Simulation summary

compound  space group  system  method  remark  result  experiment
SrMg4Ag2  P42/mnm  -  DFT-PBEsol  -  density of states within about 0.4 eV of the Fermi level 0.439 states/eV per atom  -
intermetallic AgIr2Cu21  P2/m, no. 10  -  PET-MAD-S 1.6 (machine-learned potential)  -  transverse speed of sound in a polycrystal 2.327 km/s; elastic Debye temperature 339.0 K  -
intermetallic Ti2Pd3  Cmcm, no. 63  (100)-oriented surface, 21.1 Å thin film  vdW-DF2  doubtful: it includes the strain energy of another functional's geometry  surface energy 1.1 J/m²  -
intermetallic RhPtNi2  I-4m2, no. 119  -  DFT-PBEsol  -  density of states within about 0.2 eV of the Fermi level 1.754 states/eV per atom; mean Fermi velocity 2.219 10⁵ m/s; spin polarisation near the Fermi level 2.54 %; largest spin moment on one atom 0.500 μB  -
MgTlO6I  P312, no. 149  neutral Mg self-interstitial, supercell size: 27 atoms, reference: pure elements  DFT-r2SCAN  -  defect formation energy -3.0 eV  -
RuPt2Ni2Al5  P4mm  Sn substituting for Al (site 2 of 5), 20% Sn  HISS  -  density of states within about 0.4 eV of the Fermi level 0.255 states/eV per atom  -
Ta4Ru2NiPdSn4  I-4, no. 82  -  HSE12s  -  mean electron mass 0.51 electron masses  -
TiCo2NiSi2  P21/m  (010) surface, 7.3 Å film  DFT-r2SCAN  -  surface energy 2.5 J/m²  -
intermetallic MgCo4Sn6  I-42m, no. 121  (001)-oriented surface, 9.3 Å thin film  DFT-PBEsol  doubtful: the k-mesh, or the interpolation on it, may be too coarse  work function 4.6 eV  -
Al2AsSb  I-42d, no. 122  -  MACE-MPA-0 (machine-learned potential)  -  energy of formation -0.3 eV per atom  -
PdZrMoSe6  Cm  neutral Pd interstitial, 27-atom cell  rVV10  -  density of states within about 0.4 eV of the Fermi level 0.378 states/eV per atom  -
MgZnO2 (magnesium zinc oxide)  Cmmm, no. 65  N-for-O substitution (site 3 of 4), 1 out of 12  r2SCAN+D3(BJ)  -  substitution energy 5.0 eV  -
TaMoN2  P2  -  DFT-r2SCAN  -  elastic Debye temperature 613.4 K  -
SnCd2HgS4  I-4  -  DFT (LDA)  -  energy of formation -0.5 eV per atom  -
Sb2Se2Te  R-3m, no. 166  Al-for-Sb substitution, 1 out of 26  DFT-PBEsol  doubtful: it includes the strain energy of another functional's geometry  substitution energy -0.8 eV  -
InGaBAs3  Imm2, no. 44  C-for-As substitution (next to 2 B), 1 out of 15  DFT-r2SCAN  -  substitution energy 2.0 eV  -
BeZn2Hg2Te5 (beryllium zinc mercury telluride)  Pm, no. 6  -  PET-OMAD-S (machine-learned potential)  -  transverse speed of sound in a polycrystal 1.637 km/s; elastic Debye temperature 177.3 K  -
WMo3S4Se2Te2  P3m1, no. 156  neutral Se-on-S antisite (site 1 of 4), supercell size: 36 atoms, reference: pure elements  PET-MAD-S 1.6+D3(BJ) (machine-learned potential)  -  defect formation energy 0.5 eV  -
HfZr2TiN4 (hafnium zirconium titanium nitride)  P-6m2, no. 187  -  DFT-PBEsol  -  density of states within about 0.4 eV of the Fermi level 0.288 states/eV per atom  -
Ta4Pt  I4/m  (100) surface, 3.5 Å film  PET-OMAD-S (machine-learned potential)  -  surface energy 2.5 J/m²  -
silver aluminate (AgAlO2)  P6_3/mmc, no. 194  (10-10)-oriented surface, 12.5 Å thin film  AM05  -  ionization potential 5.3 eV  -
Ni2CuIn2  P3m1  (11-20) surface, 6.3 Å film  DFT-PBEsol  -  calculated band gap 0.0 eV  -
Sr2SiS4  P21/m  Se substituting for S (site 2 of 3), 1 in 16  DFT-HSE06  -  calculated widest gap near the Fermi level 3.844 eV; calculated gap between filled and empty levels 3.844 eV  Sr2SiS4 (P21/m): optical gap 4.35 eV (roughly, the onset of absorption, at an unstated temperature, by diffuse reflectance, on a powder)
SiGe  Pmma  In substituting for Si, 1 in 16  DFT-r2SCAN  -  lattice constant a 3.952 Å; lattice constant b 3.947 Å; lattice constant c 5.573 Å; mean distance from the doped site to its 4 nearest neighbours 2.553 Å; change in volume per atom 1.904 %  -
InAl2NAs2  -  (11-20) film, approximately 8 Å thick, indexed in the unit cell of the ordered structure  DFT-r2SCAN  -  ionization potential 5.5 eV  -
SnGe2 (tin germanide)  C2/m, no. 12  (100)-oriented surface, 18.9-Å-thick slab passivated with hydrogen  PBEsol+D3(BJ)  -  calculated band gap 0.0 eV  -
AuCu2GaS4  I-42m  -  MS1  -  density of states within about 0.4 eV of the Fermi level 0.576 states/eV per atom  -
GeBiTe3  P-1, no. 2  Si-for-Ge substitution, 1 out of 6  DFT-HSE06  -  calculated gap between filled and empty levels 0.000 eV  -
LuWN3 (lutetium tungsten nitride)  R3c, no. 161  -  SevenNet-0 (machine-learned potential)  -  volume 12 Å³ per atom  -
GaBPAs  R3m, no. 160  Si-for-Ga substitution, -1.2% biaxial strain in the (0001) plane (indexed on the ordered cell), 1 in 7  WC  doubtful: it includes the strain energy of another functional's geometry  substitution energy 0.5 eV  -
Cu3SbSe4  P-43m, no. 215  I-for-Se substitution, 1 out of 16  vdW-DF3-opt1  -  density of states within about 0.4 eV of the Fermi level 0.453 states/eV per atom  -
intermetallic Mn5Fe2  C2/c, no. 15  (001)-oriented surface, 9.4 Å thin film  PET-OMat-S (machine-learned potential)  -  surface energy 3.0 J/m²  -